crystal	symmetry	case	expt.	method	remark	work function φ [eV]
CoNiGeSi	Pmc21	(0 1 0) facet, film thickness 11.6 Å	-	DFT (PBEsol)	-	4.4
tantalum carbide (TaC)	-	(11-20)-oriented film, thickness ≈ 8 Å, V substituted for the outermost Ta	-	AM05	-	3.6
CoCuAl	F-43m	(110) surface, 3.9 Å film	-	optB86b-vdW	-	4.5
cupric oxide (CuO)	-	(101)-oriented film, ≈8-Å-thick layer	-	PBE+D4	-	5.3
AuCuSn2	P-3m1	(10-10) facet, film thickness 3.7 Å	-	DFT (PBE)	-	4.3
Fe2CoNi	P4/mmm	(1 1 0) facet, film thickness 8.2 Å	-	DFT (PBE)	-	4.7
TiSi	Fm-3m	(110) surface, 3.6 Å film	-	DFT (PBEsol)	-	4.6
Ta2BP	R-3m	(11-20) facet, film thickness 8.3 Å	-	DFT (PBEsol)	-	4.5
GeSb2Te4	R3m	sheet, 2 layers	-	rev-vdW-DF2	doubtful	5.3
rocksalt hafnium carbide	-	(0 0 1) facet, film thickness 18.4 Å	HfC (Fm-3m): work function = 4.63 eV	DFT (PBE)	-	4.0
B20 cobalt monosilicide	P213	(0 0 1) facet, film thickness 8.8 Å	CoSi (P213): work function = 4.87 eV (polycrystal)	DFT (LDA)	-	4.7
TaNbWC3	Imm2	(0 1 0) facet, film thickness 8.9 Å	-	DFT (PBE)	-	3.8
Mo2Re	Fmmm	(1 0 0) facet, film thickness 6.2 Å	-	DFT (LDA)	-	4.3
Pt2GeSi	P21/m	(0 1 0) facet, film thickness 5.5 Å	-	DFT (LDA)	-	5.0
VNbS4	Cmmm	(100) surface, 4.1 Å film	-	DFT (PBEsol)	-	5.4
KNi2Se2	I4/mmm	(1 0 1) facet, film thickness 7.4 Å	-	DFT (PBEsol)	-	3.9